First-principles data

When La2ZnO3S (R3m) is calculated with DFT (r2SCAN), the cell volume per atom is 18 Å³/atom.

When WS3 (P21/m, no. 11) is calculated with r2SCAN+rVV10, the cell volume per atom is 20 Å³/atom.

Experimentally, LiAlO2 (P41212) has a volume of 10.43 Å³/atom (345 K, diffraction). We ran DFT (r2SCAN) on α-LiAlO2 (R-3m) and found that its cell volume per atom is 8 Å³/atom.

When BaSeS (P4/mmm) is calculated with r2SCAN+rVV10, the cell volume per atom is 30 Å³/atom.